Simulation summary

Calculations on orthorhombic InAl3AsPSb2 (I212121, orthorhombic) with r²SCAN yield an electron effective mass of 0.22 m0.
When Cu2GeSe3 (Cc) at ambient pressure is measured, the volume is 21.48 Å³/atom (293 K, diffraction). Calculations on orthorhombic Cu2GeSe3 (copper germanium selenide) (Fdd2, orthorhombic) (at 6 GPa) with PET-OMat-S (machine-learned potential) yield a volume per atom of 20.5 A^3/atom.
Calculations on hexagonal YCr3Ga2 (P6/mmm, hexagonal) with GGA-PBE yield an a of 9.058 Å and a unit-cell parameter c of 4.285 Å.
Calculations on orthorhombic Nb2ZrTaW4Si4 (Amm2, orthorhombic) with optB86b-vdW (remark: doubtful: it includes the strain energy of another functional's geometry) yield a ΔE_f of -0.35 eV atom⁻¹.
Calculations on trigonal Ca3N2 (calcium nitride) (P-3m1, trigonal) with AFQMC yield a cohesive energy per atom of 3.764 eV atom⁻¹.
Calculations on cubic SnTiCl6 (Fm-3m, cubic) with optB86b-vdW (remark: doubtful) yield an electron effective mass of 3.19 m0.
Experiment gives NiPbF6 (R-3) a volume of 13.71 Å³/atom (diffraction). With HSE, we obtain for rhombohedral NiPbF6 (R-3, rhombohedral) a volume per atom of 14.3 A^3/atom.
With r²SCAN, we obtain for monoclinic Al8N2AsP3Sb2 (C2, monoclinic) a volume per atom of 19.2 A^3/atom.
Calculations on a 2D sheet of USbAsO6 (+3% biaxial strain in its plane) with r²SCAN yield a calculated min. direct gap of 2.269 eV.
With GGA-PBEsol, we obtain for monoclinic Cs2Hg2S3 (C2/m, monoclinic) a calculated E_g of 0.60 eV.
Calculations on In4AlPAs4 (Imm2) with vdW-DF2 yield a ΔE_f of -0.30 eV atom⁻¹.
When SnO2 (Pbcn) is measured, the band gap is 3.74 eV (film, optical transmission). Calculations on alpha-PbO2-type tin dioxide (Pbcn, orthorhombic) (+2.4% uniaxial strain along [001]) with HSEsol yield a calculated E_g of 2.89 eV.
With PBEsol+DMFT, we obtain for triclinic MgCoCl3I (P1, triclinic) a largest lasting magnetic moment of any d shell in the paramagnetic regime of 2.855 μ_B and a largest equal-time local magnetic moment of any d shell of 2.881 μ_B.
With PET-OMAD-S (machine-learned potential), we obtain for rhombohedral Sb4Se3 (R-3m, rhombohedral) (remark: without LO-TO splitting) a top zone-centre optical mode of 181 1/cm.
With SevenNet-0 (machine-learned potential), we obtain for orthorhombic ZrPtAu7 (Imm2, orthorhombic) (remark: without LO-TO splitting) a top zone-centre optical mode of 156 1/cm.
Calculations on tetragonal Ti2MoGe2 (P4/mbm, tetragonal) with r2SCAN+D3(BJ)-ATM yield a DOS near E_F (about ±0.2 eV) of 0.353 states/eV per atom.
With v2-sregTM, we obtain for tetragonal Zn3Hg2S4Se (I-4m2, tetragonal) an electron effective mass of 0.09 m0.
With r²SCAN, we obtain for trigonal RuAgF6 (P-31c, trigonal) a calculated E_g of 0.92 eV.
Calculations on tetragonal Sc5Ag4Tl (P4/mmm, tetragonal) with PET-OMat-S (machine-learned potential) yield a ΔE_f of -0.28 eV atom⁻¹.
Calculations on rhombohedral Pt3PdS8 (R-3m, rhombohedral) with PET-OMAD-S (machine-learned potential) (remark: doubtful: it includes the strain energy of another functional's geometry) yield a ΔE_f of -0.37 eV atom⁻¹.
With HSE, we obtain for HfW3N2 (P4mm) a volume per atom of 12.5 A^3/atom.
Calculations on Mg2CdSe3 (C2/m) with LMBJ yield a calculated E_g of 1.53 eV.
Calculations on trigonal RuCoPbO6 (P312, trigonal) (-2.25% uniaxial strain along [0001], other dimensions held) with PBEsol+DMFT yield a largest lasting magnetic moment of any d shell in the paramagnetic regime of 1.365 μ_B and a largest equal-time local magnetic moment of any d shell of 2.079 μ_B.
Calculations on Pt3PdTe8 (R-3m) (on the lattice of Pt3PdSe8) with r2SCAN+rVV10 yield a DOS near E_F (about ±0.4 eV) of 0.411 states/eV per atom.
Calculations on Ti5CrN6 (C2/m) with SevenNet-0 (machine-learned potential) (remark: not the ground state) yield a volume per atom of 9.5 A^3/atom.
With LDA+SOC, we obtain for trigonal HgMnTe2 (P3m1, trigonal) (remark: not the ground state) a DOS near E_F (about ±0.2 eV) of 0.293 states/eV per atom, a mean carrier speed at the Fermi energy of 2.260 10⁵ m/s and a maximum local spin moment of 4.194 μ_B.
With r²SCAN, we obtain for Hf3Pt4Ge4 (Immm) a ΔE_f of -0.77 eV atom⁻¹.
Experiment gives LaN (Fm-3m) at ambient pressure a volume of 18.62 Å³/atom (diffraction). Calculations on rock-salt lanthanum nitride (at 6 GPa) with GGA-PBEsol yield a volume per atom of 17.4 A^3/atom.
Calculations on tetragonal Ti4WMn5 (P4/mmm, tetragonal) with PET-OMat-S (machine-learned potential) yield a lowest optical-branch frequency at the BZ center (negative for an imaginary mode) of 54.16 1/cm.
Calculations on rhombohedral Al2B3P4As (R3m, rhombohedral) with SevenNet-l3i5 (machine-learned potential) yield a lowest optical-branch frequency at the BZ center (negative for an imaginary mode) of 71.21 1/cm.
Calculations on Pb5Si4C3 (Pm) with N12-SX yield a calculated E_g of 0.00 eV.
With r2SCAN+rVV10, we obtain for SbPbF7 (P-1) an electron effective mass of 1.07 m0.